Simulation summary

K2HgSiSSe3 in Cm by HSE06 -> V/N 28.7 Å3/atom
Zr2PdNi3In2 in P-4m2 by WC -> enthalpy of formation -0.50 eV per atom
yttrium iron carbide Y2FeC in Immm, collinear AFM, moments changing sign from one (110) plane to the next by AM05 -> V/N 20.3 Å3/atom
cesium copper iodide Cs3Cu2I in P4/mmm, cell parameters taken from Cs3Au2I by MACE-MPA-0+D3(BJ) (machine-learned potential) -> bulk modulus B_0 11 GPa
D022 TaPd3 in I4/mmm by r²SCAN+SOC -> V/N 15.2 Å3/atom [experimental value: volume = 15.01 Å³/atom (diffraction)]
ordered TiSi0.5Ge0.5 in Pmmm, [001]–[100] shear strain: +3% by r2SCAN -> theoretical electronic band gap 0.00 eV
lanthanum gallium aluminum silicide La2GaAl4Si in Amm2 by HSE06 (remark: doubtful) -> density of states within about 0.2 eV of the Fermi energy 0.193 states/eV per atom
WMoIr2Ni4 in Amm2 by PET-OMat-S (machine-learned potential) -> bulk modulus B_0 266 GPa
Ba4PTe2Br in I4/mmm by PET-OMAD-S+D3(BJ) (machine-learned potential) -> V/N 37.6 Å3/atom
manganese cobalt germanide Mn5Co6Ge in Immm by PBEsol -> lowest zone-center optical phonon frequency (negative if imaginary) 130.4 1/cm
pyrite-type PtN2 by r2SCAN -> V/N 9.3 Å3/atom
ZrSnSi2O8 in I-4, -3% biaxial strain in the (001) plane by LDA -> m_e* 0.50 mₑ
tin platinum sulfide SnPtS4 in P3m1 by rev-vdW-DF2 -> reciprocal of the direction-averaged inverse hole effective mass 1.071 mₑ, arithmetic mean of the Voigt and Reuss shear moduli 25.79 GPa, Young's modulus E in the Hill approximation 64.58 GPa, C11 153.3 GPa, C12 44.07 GPa
Y4P3Bi in Pm-3m, pressure: 2 GPa by SOGGA -> spectral reflectance at 589 nm 37.97 %, 589 nm refractive index 3.084, extinction coefficient k at 589 nm 1.791, 193 nm refractive index 1.696, extinction coefficient k at 193 nm 2.090
HfZrTiNi4As3P in Pm, (001) biaxial strain, ε = +2% by HSE06 -> theoretical electronic band gap 0.00 eV
CoSbTe in Pmn21 by HSE06 -> density of states within about 0.2 eV of the Fermi energy 0.114 states/eV per atom
tungsten silver telluride W2AgTe4 in P3m1 by r²SCAN+rVV10 -> density of states within about 0.2 eV of the Fermi energy 0.199 states/eV per atom
Rb2BaSiSe4 in I-42m by LDA -> m_e* 0.28 mₑ
MoRuIrO6 in P-3m1, P-3m1 order with 33% unlike pairs by r2SCAN (remark: not the ground state) -> enthalpy of formation -1.18 eV per atom
potassium zirconium tantalum carbide K2ZrTaC6 in Fm-3m by LDA -> enthalpy of formation 1.64 eV per atom
Pr2O2Se in P-3m1 by PBEsol -> magnetization M 0.80 Bohr magnetons per atom
Pb2Mg3SnS6 in P3m1 by TM -> enthalpy of formation -1.00 eV per atom
Pt4SnS6Se4 in P3m1, pressure: 0.5 GPa by r²SCANh -> theoretical electronic band gap 0.76 eV
scandium bismuth oxide ScBiO4 in Cmmm, (010) biaxial strain, ε = +0.5% by LDA -> theoretical electronic band gap 0.24 eV
COS in R3m, pressure: 4 GPa by LDA -> theoretical electronic band gap 3.68 eV
NiPt intermetallic in P2/m, uniaxial strain ∥ [001]: +1% by PBEsol -> magnetization M 0.50 Bohr magnetons per atom [experimental value: unstrained NiPt (disordered, Fm-3m): saturation moment per atom = 0.25 μB (disordered, vibrating sample magnetometer)]
InAl7N2P6 in Pmm2, +2.4% strain along the [010] axis, no transverse cell relaxation by PET-OMAD-S (machine-learned potential) -> energy difference ΔE with respect to the unstrained lattice 5.749 meV/atom, uniaxial tensile stress (negative in compression) 4.166 GPa
rhombohedral Cr2Se3 in R-3, -3% biaxial strain in the (0001) plane by optB86b-vdW -> density of states within about 0.2 eV of the Fermi energy 0.272 states/eV per atom, spin polarization near the Fermi level 47.87 %, highest spin magnetic moment among all atomic sites 2.985 μ_B [experimental value: unstrained Cr2Se3 (R-3): ordered moment = 2.6 μB (for Cr, 6.5 K, quoted from the magnetic structure study of Adachi et al.)]
titanium tin platinum sulfide TiSn2Pt2S10 in P3m1 by mBEEF (remark: doubtful: it includes the strain energy of another functional's geometry) -> enthalpy of formation -0.59 eV per atom
La2Te2HF in P-6m2 by LDA -> bulk modulus B_0 77 GPa
36H-SiC, uniaxial strain ∥ [0001]: +3% by r2SCAN -> m_e* 0.55 mₑ [experimental value: unstrained SiC (α, wurtzite, P63mc): electron mass = 0.6 m_e]
aluminum scandium indium nitride Al3Sc2In2N7 in I4/mmm, (001) biaxial strain, ε = +0.75% by r2SCAN -> m_e* 0.36 mₑ